First-principles data

compound  symmetry  case  method  remark  result  expt.
VNbO<sub>4</sub>  Cmmm  [100] axis strained uniaxially by -3%  DFT-PBEsol  -  longest distance from Nb to its first shell of neighbours 2.011 Å; mean transverse strain 0.768 %  -
V<sub>2</sub>CO  R-3m  -1.5% (0001) biaxial strain  DFT-PBEsol  -  strain normal to the (0001) plane 1.228 %  -
ZnIn2SiO6  R-3  +3% biaxial strain in the (0001) plane  DFT-PBEsol  doubtful  hole mass (harmonic mean over directions) 1.394 m_e  -
HfRu<sub>2</sub>N<sub>3</sub>  P-3m1  -  DFT-PBE  -  energy of formation -0.2 eV/atom  -
B<sub>3</sub>AlP<sub>4</sub>  P-4m2  -  PET-OMAD-S+D3(BJ) (machine-learned potential)  -  bulk modulus 138 GPa  -
InHF<sub>2</sub>  P4/mmm  -  HSEsol  -  theoretical smallest direct gap 3.785 eV  -
CuAuBrI  Pmm2  -  DFT-PBEsol  -  density 7.179 g/cm³; mean distance to the nearest neighbour 2.544 Å; lattice constant a 4.204 Å; lattice constant b 4.255 Å; lattice constant c 6.042 Å; mean distance from the Br site to its 4 nearest neighbours 2.583 Å  -
GeSi5N8  I-4  +0.75% uniaxial strain along [110]  DFT (LDA)  -  theoretical band gap 3.6 eV  -
TaV<sub>3</sub>O<sub>8</sub>  Pmmm  -  DFT-PBE  -  energy of formation -2.5 eV/atom  -
PbF<sub>2</sub> (plumbous fluoride)  Fm-3m  2.5 GPa  PBEsol+SOC  doubtful  hole mass (harmonic mean over directions) 4.409 m_e  -
Li<sub>2</sub>SrTaNbS<sub>7</sub>  Cmmm  -  SCAN  doubtful: it includes the strain energy of another functional's geometry  energy of formation -1.3 eV/atom  -
CsCl-type rubidium chloride  -  -0.5% (110) biaxial strain  DFT-PBEsol  -  volume 29 Å³/atom  unstrained RbCl (Fm-3m): volume = 35.63 Å³/atom (diffraction)
Y<sub>2</sub>HfGeO<sub>7</sub>  Cm  -  DFT-PBE  -  mean electron mass 0.57 m_e  -
InGa<sub>3</sub>O<sub>6</sub>  Cm  +2% (010) biaxial strain  DFT (LDA)  -  hole mass (harmonic mean over directions) 3.622 m_e  -
MoCoNiSi<sub>6</sub>  I4mm  -  SevenNet-l3i5 (machine-learned potential)  -  elastic constant C44 71.88 GPa; Poisson's ratio (Hill average) 0.388; longitudinal speed of sound in a polycrystal 6.714 km/s; transverse speed of sound in a polycrystal 2.870 km/s; elastic Debye temperature 400.4 K  -
WCoIr  Imma  -  AM05  -  net moment 0.3 μB/atom  -
PbSb<sub>2</sub>Te<sub>4</sub>  I-4m2  -  DFT (LDA)  -  volume 33 Å³/atom  -
Ta<sub>2</sub>TiVB<sub>4</sub>  P2/m  using the Ta<sub>2</sub>TiVC<sub>4</sub> cell parameters  DFT-PBEsol  -  mean distance to the nearest neighbour 2.140 Å; mean distance from the B site to its 6 nearest neighbours 2.171 Å  -
WO<sub>3</sub> (tungstia)  Pm-3m  [001] axis strained uniaxially by -1%  DFT-PBEsol  -  lowest optical phonon at the zone centre (negative if imaginary) -272.8 cm⁻¹  -
SnSiC<sub>2</sub>  P3m1  [1-100] axis strained uniaxially by +1.5%  DFT-PBEsol  -  lattice constant a 3.355 Å; lattice constant c 16.38 Å; density 5.380 g/cm³; mean distance to the nearest neighbour 1.967 Å; shortest distance from Sn to its first shell of neighbours 2.100 Å; longest distance from Sn to its first shell of neighbours 2.200 Å  -
FeCo  P-6m2  -  vdW-DF-C09  -  density of states within about 0.2 eV of the Fermi level 1.692 states/eV per atom; mean Fermi velocity 2.592 10⁵ m/s  -
CdAg  Pm-3m  -  optB88-vdW  without LO-TO splitting  top optical phonon 118 cm-1  -
PbCd<sub>6</sub>S<sub>7</sub>  R3m  -  DFT (LDA)  -  energy of formation -0.7 eV/atom  -
NbMnP  Pnma  -  DFT-PBE  -  lattice constant a 6.163 Å; lattice constant b 3.580 Å; lattice constant c 7.145 Å; density 7.534 g/cm³; mean distance to the nearest neighbour 2.393 Å  a = 6.166, b = 3.533, c = 7.22 Å (orthorhombic Pnma, 9 K, Pnma setting, diffraction, on the paper's own axes)
CdSiCS  P3m1  -  PW91  -  theoretical band gap 0.7 eV  -
Sn  Pm-3m  -  PBE+D3  doubtful  density of states within about 0.4 eV of the Fermi level 0.585 states/eV per atom  -
Cd<sub>2</sub>SSe  -  sheet  WC  -  theoretical smallest direct gap 1.732 eV  -
ZrAl  P4/mmm  -  DFT-PBEsol  -  elastic Debye temperature 415.5 K  -
YTaO<sub>4</sub> (yttrium orthotantalate)  P-4m2  3 GPa  GW (G0W0@PBE)  -  theoretical band gap 3.6 eV  YTaO4 (phase not stated) at ambient pressure: optical gap = 5.1 eV (absorbance spectrum)
Ag<sub>3</sub>BiO<sub>3</sub>  R3c  -  DFT-PBEsol  doubtful  hole mass (harmonic mean over directions) 0.991 m_e  -
Y<sub>4</sub>Ga<sub>3</sub>BN<sub>8</sub>  Pm  -  DFT-PBEsol  doubtful  hole mass (harmonic mean over directions) 1.886 m_e  -
InAlPSb  R3m  -1% biaxial strain in the (0001) plane  SevenNet-l3i5 (machine-learned potential)  -  volume 28 Å³/atom  -